At the PBEsol+DMFT level, Co$_{7}$Ag (P$\bar{6}$m2, #187) (uniaxially strained by +2.4% along [11$\bar{2}$0]) shows a largest lasting moment of a d shell in the paramagnet of 0.972 μB, a largest instantaneous moment of a d shell of 1.658 μB and a mass enhancement of the quasiparticles of 2.623.
According to MS-PBEl, Ta2Nb7 (C2/m) (at 8 GPa) has a density of states within about 0.2 eV of the Fermi level of 1.368 states/eV per atom.
According to r2SCAN meta-GGA, Pb$_{2}$LaBiO$_{6}$ (C2/m, #12) (constrained to the Ba$_{2}$LaBiO$_{6}$ lattice) has an elastic Debye temperature of 229.9 K.
According to r2SCAN meta-GGA, CuMnO$_{2}$ (P$\bar{1}$, #2) (uniaxially strained by -2% along [100]) (remark: doubtful) has a hole mass (harmonic mean over directions) of 2.058 m_e.
According to PET-OMat-S (machine-learned potential), Ti$_{2}$MnIr$_{2}$PdSn$_{2}$ (P$\bar{4}$m2, #115) has a volume of 16 Å³/atom.
At the r2SCAN meta-GGA level, tetragonal BeAu₂F₄ (beryllium gold fluoride) (I4̄2m) (on the lattice of BeAg2F4) shows a calculated band gap of 0.0 eV.
According to SCAN, Eu2AuGe (Fm-3m) (+2.25% shear strain between [001] and [110]) has a density of states within about 0.2 eV of the Fermi level of 2.386 states/eV per atom, a mean Fermi velocity of 1.032 10⁵ m/s, a spin polarisation near the Fermi level of 89.83 % and a largest spin moment on one atom of 6.546 μB.
At the rVV10 level, C$_{16}$H$_{11}$N$_{3}$ (P$\bar{1}$, #2) shows a volume of 9 Å³/atom. Experiment gives C16H11N3 (P-1) a volume of 9.89 Å³/atom (293 K, diffraction).
At the BEEF-vdW level, Sc$_{2}$GaF$_{9}$ (P$\bar{3}$m1, #164) (-3.6% strain along the [0001] axis, no transverse cell relaxation) (remark: doubtful) shows a mean electron effective mass of 4.27 m_e.
At the HSE06+D3 level, CO$_{2}$ (P4$_{2}$/mnm, #136) shows a lattice constant c of 4.817 Å, a density of 1.607 g/cm³, a mean distance to the nearest neighbour of 1.162 Å, a shortest distance from O to its first shell of neighbours of 1.162 Å and a longest distance from O to its first shell of neighbours of 1.162 Å. When CO2 (dry ice, Pa-3) is measured, the density is 1560 kg/m³.
At the r2SCAN meta-GGA level, Ta$_{4}$Re (I4/m, #87) (at p = 15 GPa) shows a calculated band gap of 0.0 eV.
According to DFT (PBEsol), BaCu2Ga5 (Immm) has an elastic Debye temperature of 296.8 K.
According to r²SCAN+D3(BJ), Zr$_{2}$TiSe$_{3}$Te$_{3}$ (P3m1, #156) has a lattice constant a of 3.809 Å, a lattice constant c of 19.33 Å, a density of 5.814 g/cm³, a mean distance to the nearest neighbour of 2.738 Å, a shortest distance from Zr to its first shell of neighbours of 2.668 Å and a longest distance from Zr to its first shell of neighbours of 2.900 Å.
At the r2SCAN meta-GGA level, HgGa4As4Se (R3m) (+2.4% uniaxial strain along [1-100]) shows an energy relative to the unstrained cell of 4.106 meV/atom and a uniaxial stress, positive in tension of 2.357 GPa.
At the MACE-MPA-0 (machine-learned potential) level, Ag$_{2}$AuCu$_{5}$ (Immm, #71) shows a transverse speed of sound in a polycrystal of 1.886 km/s and an elastic Debye temperature of 260.0 K.
At the HSE06 hybrid DFT level, Hf$_{2}$CoPd$_{3}$Ge$_{3}$ (Amm2, #38) (constrained to the Ti$_{2}$CoPd$_{3}$Ge$_{3}$ lattice) shows a calculated band gap of 0.0 eV.
According to HSE06 hybrid DFT, CdZn$_{5}$SSe$_{5}$ (P3m1, #156) has a volume of 23 Å³/atom.
According to OFR2, Ti$_{8}$CoIr (P2$_{1}$/m, #11) has a calculated band gap of 0.0 eV.
At the rev-vdW-DF2 level, TaMo$_{2}$S$_{3}$Se$_{3}$ (Cm, #8) shows a formation energy of -0.8 eV/atom.
According to DFT (PBEsol), Hf$_{3}$Pt$_{2}$CoAl$_{3}$ (P$\bar{6}$2m, #189) has a density of states within about 0.2 eV of the Fermi level of 0.532 states/eV per atom.
According to DFT (PBEsol), Pd$_{2}$PtFe$_{5}$ (Cmmm, #65) has a net magnetic moment of 1.8 μB/atom.
According to rVV10, WMo$_{2}$TaSe$_{8}$ (P3m1, #156) (remark: without LO-TO splitting) has a highest zone-center phonon frequency of 323 cm-1.
At the HSE06 hybrid DFT level, BaPbGe$_{2}$O$_{6}$ (Fm$\bar{3}$m, #225) (constrained to the SrPbGe$_{2}$O$_{6}$ lattice) shows a calculated smallest direct gap of 1.942 eV.
At the r2SCAN meta-GGA level, AgNiI$_{4}$ (C2, #5) shows a calculated band gap of 0.1 eV.